First-principles data

Crystal, Space group, System, experimental value, Functional, Average volume per atom [Å³ per atom]
WMoS3Se, P3m1, +3.6% uniaxial strain along [0001], -, LDA, 18.1
ZnWN2, P63/mmc, ε_biax = -2.25% in the (10-10) plane, -, GGA-PBEsol, 9.5
Sr2Ca2Bi2S, I4/mmm, -, -, r²SCAN-L, 33.7
Rb2TeO4, I4/mmm, -, -, r²SCAN, 16.1
GaAlBP3, P3m1, ε_biax = +1.5% in the (0001) plane, -, r²SCAN, 17.9
SrO, P63/mmc, -, SrO (Fm-3m): volume = 17.18 Å³/atom (diffraction), r²SCAN+D3(BJ), 16.7
WZnAl2, I-4m2, ε_biax = +1% in the (001) plane, -, r²SCAN, 14.7
Y2PdAg, P4/mmm, -, -, rev-vdW-DF2, 22.5